Simulation summary

crystal; space group; case; experimental value; functional; remark; atomic volume [Å³/atom]
BeCd7S6Se2; P3m1; -2% (11-20) biaxial strain; -; MACE-MPA-0 (machine-learned potential); -; 25.2
AgHfGe2; P4/nmm; -; -; PET-MAD-S 1.6 (machine-learned potential); -; 17.6
Mg2Pb3S4Se; R3m; -; -; PBEsol; -; 22.9
CoNiZnO4; Imma; at 10 GPa; -; r2SCAN; -; 9.2
TiHfGe2O8; I-4; -0.8% (001) biaxial strain; -; r2SCAN; -; 9.8
Pd2Pt2Al; I4/mmm; -; -; EAM (force field); doubtful: it relaxed to a cell whose proportions differ from the given one's by over 8%; 15.2
W2HfN3; P2_1/m; -; -; PBEsol; -; 10.4
TaC; P-62m; -; TaC (Fm-3m): volume 11.04 Å³/atom (diffraction); MACE-MPA-0 (machine-learned potential); -; 12.2
LuKTe2; P6_3/mmc; -; -; r2SCAN; -; 34.6
CdAl2Co4Mn; Pmmm; -; -; r2SCAN; -; 12.4
YScAl6; P4/mmm; -; -; PET-MAD-S 1.6 (machine-learned potential); -; 18.2
Co4MoTi5; P4/mmm; +1.5% (001) biaxial strain; -; PBEsol; -; 13.4
GaCrInF6; C2; -; -; r2SCAN; -; 16.6
Nb2SnSSe5; P3m1; -; -; r2SCAN+D3(BJ); -; 22.9
tantalum(IV) selenide; Fmm2; -; TaSe2 (P63/mmc): volume 21.67 Å³/atom (diffraction); HSE06+D3(BJ); -; 20.7
Al2In4P3Sb2As; R3; -1.5% (10-10) biaxial strain; -; PBEsol; -; 26.3
Mn2RuInN; P4/mmm; -; -; LDA; -; 11.6
Rn; Fm-3m; started as R-3m; -; HSE06+D3; -; 76.8
Nb6Au7; R-3m; -; -; HSE03; -; 17.8
Co5Ti; F-43m; +0.75% (001) biaxial strain; -; MACE-MPA-0 (machine-learned potential); -; 12.0
HgCdSeTe; R3m; -; -; PBE0; -; 32.2
Ti5C4O; R-3m; -; -; SOGGA; -; 9.8
Al6Cu3Pt; P3m1; -1.2% (0001) biaxial strain; -; r2SCAN; -; 14.7
MnPd11; Immm; +0.8% biaxial strain in the (001) plane; -; PBEsol; not the ground state; 14.5
C6HCl2N3O6; C2; at a pressure of 1.5 GPa; -; rVV10; -; 12.3
MnCd4S4Se; I-4; ferromagnetic (001) sheets with alternating magnetization; -; PBEsol; -; 24.3
SrFeN2; Cmce; +2.25% biaxial strain in the (100) plane; -; r2SCAN; -; 14.3
In6Hf10N; P-31m; -; -; PBEsol; -; 20.0
NbTaCaBaO6; F-43m; +2% [001] uniaxial strain; -; optB88-vdW; -; 13.7
Al6Zr3HfSc2; C2; Imm2 ordering, 33% unlike pairs; -; PET-MAD-S 1.6 (machine-learned potential); -; 19.1
Y3PdAg2; P4/mmm; -; -; PET-OMat-S (machine-learned potential); -; 23.3
ScLaGeN2O2; P3m1; -; -; HSE06; -; 15.8